Computed values

crystal	space group	case	functional	remark	result	observed
LaZnSbO	P4/nmm, no. 129	-	hybrid DFT (HSE06)	-	calculated bandgap energy 0.59 eV	-
VRh	Cmmm	(111) surface	DFT (r2SCAN)	-	workfunction 4.18 eV	-
Ba4Hf3O10	I4/mmm	-	DFT (r2SCAN)	-	net magnetic moment μ 0.00 μB/atom	-
SrP6N12H4	Cmce, no. 64	element: N	the Bethe-Salpeter equation for an X-ray absorption spectrum (on r2SCAN's bands)	at one of N's 4 sites	BSE absorption cross-section at the first N K-edge peak 2.59 Mb	-
lithium calcium silicate	I-42m, no. 121	-	DFT (r2SCAN)	-	E_f -2.91 eV atom⁻¹	-
AuSb	Fm-3m, no. 225	-	the Boltzmann equation for a metal (r2SCAN, scaled by Ziman's formula, with PBEsol's spin-orbit correction)	-	ρph(77 K) from Ziman's formula (r2SCAN, with any SOC correction) 2.72 micro-ohm cm	-
olivine-type cadmium orthogermanate	-	-	DFT (r2SCAN)	-	average volume per atom 13.8 A^3/atom	volume 13.54 Å³/atom (diffraction)
zircon-type scandium vanadate	I41/amd, no. 141	-	DFT (r2SCAN)	-	dω/dP of the highest-frequency Γ-point mode 5.59 cm⁻¹ per GPa; mode Grüneisen parameter of the highest-frequency zone-center phonon 0.98; pressure derivative of the highest Raman-active phonon frequency 5.59 cm⁻¹ per GPa; minimum Grüneisen parameter of zone-center modes above 50 cm⁻¹ -7.77; bulk modulus B under hydrostatic conditions 164 GPa; highest Γ-point phonon frequency without LO–TO splitting 938 cm^-1	highest zone-centre phonon 914.2 cm⁻¹ (powder, Raman)
CuNiS2	P3m1, no. 156	-	r2SCAN+rVV10	-	E_f -0.32 eV atom⁻¹	-
tetragonal strontium nickel tungstate	-	start: r²SCAN	G0W0@r2SCAN	-	G0W0 quasiparticle band gap (r2SCAN starting point) 3.76 eV; spin-conserving Eg^dir (G0W0/r²SCAN) 3.84 eV; splitting between majority- and minority-spin conduction band minima in r²SCAN-based G0W0 0.00 eV; VBM spin splitting from G0W0 with an r2SCAN starting point 0.00 eV	band gap 3.17 eV (powder, diffuse reflectance)
(11-20)-oriented Pd2In3 surface	P-3m1, no. 164	-	DFT (r2SCAN)	-	surface energy γ 0.93 J/m²	-
BaAu2GeSe4	C2221, no. 20	-	a learned potential, harmonic, on a structure that the potential relaxed and DFT didn't	-	lowest Γ-point optical phonon frequency from a machine-learned potential (negative if imaginary) 23 cm^-1; highest zone-centre mode wavenumber from an ML force field neglecting LO/TO splitting 287 cm^-1; lowest cell-doubling zone-boundary phonon frequency (MLIP, imaginary modes shown as negative) 14 cm^-1; frequency of the most unstable phonon mode with a machine-learned interatomic potential (negative, or 0 if all modes are stable) 0 cm^-1; maximum phonon frequency (machine-learning potential) 288 cm^-1; mean phonon frequency ⟨ω⟩ (MLIP) 131 cm^-1	-